DFT results

Within HLE16, beta-lithium nitride (+4.5% shear, axes [11-20] and [1-100]) is found to have an electron effective mass m* of 0.43 m0. SeS (space group P1) (at 3 GPa) was studied in rev-vdW-DF2 (remark: doubtful: it relaxed to a cell whose proportions differ from the given one's by over 8%), where its average volume per atom equals 21 Å³/atom. Within PET-OMat-S (machine-learned potential), Au5Mo3 (space group Pmm2) (remark: without LO-TO splitting) is found to have a highest-frequency Γ mode without LO–TO splitting of 224 1/cm. Within r2SCAN meta-GGA, Hf3O9Pb2Sr (space group Cmmm) is found to have a formation energy per atom of -3.1 eV/atom. Within BEEF-vdW, CsMnBr3 (cesium manganese bromide) (space group P6_3/mmc) (+2% (0001) biaxial strain) (remark: not the ground state) is found to have an electron effective mass m* of 2.02 m0. BaVSSe2 (space group Amm2) (no spin) was studied in GGA-PBEsol, where its average volume per atom equals 23 Å³/atom. Within r2SCAN meta-GGA, La3LuMg4 (space group P4/mmm) (+0.75% (001) biaxial strain) is found to have a density of states within about 0.2 eV of the Fermi energy of 1.070 states/eV per atom, a total energy per atom referenced to zero strain of 0.548 meV atom⁻¹ and a mean biaxial stress (tension positive) of 0.313 GPa. Within r2SCAN meta-GGA, Hg6MgPbSe8 (space group Pm) (cell parameters taken from CdPbHg6Se8) is found to have a mean nearest-neighbour (NN) spacing of 2.676 angstrom and a mean distance between the magnesium site and the 4 closest atoms of 2.617 angstrom. Within SevenNet-l3i5 (machine-learned potential), La2LuO9Y3 (space group P3m1) is found to have an average volume per atom of 15 Å³/atom. Cr3C2 (chrome carbide) (space group Cmcm) (-1.2% [010] uniaxial strain) was studied in GGA-PBEsol, where its average volume per atom equals 9 Å³/atom. Experimentally, unstrained Cr3C2 (Pnma) has a volume of 8.98 Å³/atom (diffraction). Hf2Se6Sn (space group C2/m) was studied in BEEF-vdW, where its formation energy per atom equals -1.0 eV/atom. Ba2AgSbO6 (space group I4/m) (+1.2% uniaxial strain along [001]) was studied in GGA-PBEsol, where its average volume per atom equals 14 Å³/atom. Within GGA-PBEsol, Al4CoNi3 (space group Pmmm) (+1% (100) biaxial strain) is found to have a density of states within about 0.2 eV of the Fermi energy of 0.482 states/eV per atom, a total energy per atom referenced to zero strain of 0.891 meV atom⁻¹ and a mean biaxial stress (tension positive) of 1.772 GPa. Within PET-MAD-S 1.6 (machine-learned potential), Pb2Sb4SiSn (space group I-4) (P = 3 GPa) is found to have an average volume per atom of 27 Å³/atom. CoMn (space group P4/mmm) was studied in GGA-PBEsol (remark: not the ground state; doubtful), where its mean nearest-neighbour (NN) spacing equals 2.413 angstrom and its unit-cell parameter c equals 3.468 angstrom. C24H20Si (space group P-421c) (+0.5% biaxial strain in the (110) plane) was studied in r²SCAN+D3(BJ)-ATM, where its m_h* (harmonic average over directions) equals 2.772 m0. Pb4S2SeTe (space group R3m) (R3m order with 10% unlike pairs) was studied in GGA-PBEsol (remark: doubtful: the gap is so narrow that the bands may be inverted), where its m_h* (harmonic average over directions) equals 0.126 m0. P6PtSr (space group C2/m) was studied in PET-OMat-S (machine-learned potential), where its Voigt–Reuss–Hill shear modulus equals 23.90 GPa, its Hill-averaged Young's modulus equals 60.71 GPa, its Poisson's ratio (Voigt–Reuss–Hill average) equals 0.270, its speed of sound (longitudinal, polycrystalline) equals 4.179 km/s, its transverse elastic wave velocity in the polycrystal equals 2.346 km/s and its Θ_D (elastic) equals 275.8 K. Within mBEEF, MgTe (space group Fm-3m) (+0.5% uniaxial strain along [001]) is found to have an average volume per atom of 26 Å³/atom. In the lab, unstrained MgTe (P63mc) shows a volume of 32.42 Å³/atom (diffraction). Within OFR2, Co4MoTi5 (space group P4/mmm) (+2.25% (001) biaxial strain) is found to have a density of states within about 0.2 eV of the Fermi energy of 1.024 states/eV per atom. MoN4Na2Si (space group I-4) (+1.5% (001) biaxial strain) was studied in AM05, where its electron effective mass m* equals 1.82 m0. CaCrF4O (space group Fdd2) was studied in r2SCAN meta-GGA, where its net spin moment equals 0.3 Bohr magnetons per atom. Within TM, Pd3Sn7 (space group Im-3m) is found to have an average volume per atom of 22 Å³/atom. Within r2SCAN meta-GGA, hexagonal strontium nickelate ((11-20)-plane biaxial strain: +2.4%, cell clamped out of plane) (remark: doubtful) is found to have an electron effective mass m* of 1.47 m0. Within HSE06+D3, Pt5S8Se2 (space group P-3m1) (+3% uniaxial strain along [1-100], other dimensions held) is found to have a calculated minimum vertical band gap of 1.480 eV, a total energy per atom referenced to zero strain of 10.62 meV atom⁻¹ and a uniaxial stress (+ tensile, − compressive) of 5.967 GPa. Within AM05, MnPt (space group P4/mmm) (+2% (100) biaxial strain) (remark: doubtful: the run may have ended in a false, metastable or unconverged electronic or spin state) is found to have a density of states within about 0.4 eV of the Fermi energy of 0.618 states/eV per atom. HfTiO4 (hafnium titanate) (space group I-4m2) was studied in DD-PBE0, where its calculated minimum vertical band gap equals 4.232 eV. Within MACE-MPA-0 (machine-learned potential), Ba2TiPbO6 (space group P4/mmm) is found to have a B_0 of 123 GPa. Mg4Nb2O9 (space group P321) (P321 ordering, 50% unlike pairs) was studied in MACE-MPA-0 (machine-learned potential) (remark: without LO-TO splitting), where its highest-frequency Γ mode without LO–TO splitting equals 783 1/cm. Pd3Rh (space group Pmmm) was studied in MS-PBEl (remark: doubtful), where its density of states within about 0.2 eV of the Fermi energy equals 1.768 states/eV per atom and its largest atomic spin magnetic moment equals 0.001 μ_B. Within r2SCAN meta-GGA, Fe2Co3Ga (space group P-3m1) (+2% biaxial strain in the (0001) plane) is found to have a density of states within about 0.4 eV of the Fermi energy of 0.308 states/eV per atom, a spin polarization ratio near the Fermi energy of 3.96 % and a largest atomic spin magnetic moment of 2.994 μ_B. Within HSE06 hybrid DFT, Ag5AsSc (space group P4/mmm) (-1% (001) biaxial strain) is found to have an average volume per atom of 19 Å³/atom.